First-principles data

According to r2SCAN+rVV10, SrFeOSe (P6_3mc) has a volume of 20.2 Å³/atom. At the G₀W₀@r2SCAN level, Cs2NaInH6 (R-3m) (gap: G0W0, wavelength: 589, thickness: 500) shows a calculated band gap by G0W0 to which the spectrum is moved of 3.67 eV. At the r²SCAN level, MgIn (P-6m2) shows a volume of 23.6 Å³/atom. Experimentally, MgIn (P4/mmm) has a volume of 23.03 Å³/atom (diffraction). At the r²SCAN level, Fe2RhSi (R-3m) shows a density of 8.40 g/cm³, an energy above competing phases of 64 meV/atom, a cohesive energy of 5.26 eV/atom and a states at Fermi level of 0.53 per eV per atom. According to r2SCAN+rVV10, LiBa3Pd (P6_3/mmc) has a density of 3.78 g/cm³, a cohesive energy of 2.76 eV/atom and a states at Fermi level of 0.658 per eV per atom. According to r²SCAN, CaHg2 (P6/mmm) has a density of 9.69 g/cm³, an energy above competing phases of -36 meV/atom, a cohesive energy of 1.53 eV/atom and a states at Fermi level of 0.43 per eV per atom. According to r2SCAN+rVV10, CsBiP2S6 (Pc) has a volume of 26.8 Å³/atom. According to HSE, Li6AsF3 (Cmcm) has a calculated least direct gap of 3.17 eV. At the r²SCAN level, SrBe2As2 (P-3m1) shows a net moment of 0.00 μB/atom. At the r²SCAN level, CsLiZn3Se4 (R3m) shows a density of 4.89 g/cm³, an energy above competing phases of 73 meV/atom and a cohesive energy of 2.88 eV/atom. According to GGA-PBE, TiWB2 (Amm2) has a shear modulus of 226 GPa and a Young's modulus of 534 GPa. According to PBE linear response, Rb3CrI5Cl (Amm2) (transition: Néel) has a Curie-Weiss temperature by linear response of -38 K and a magnon bandwidth by linear response of 7 meV.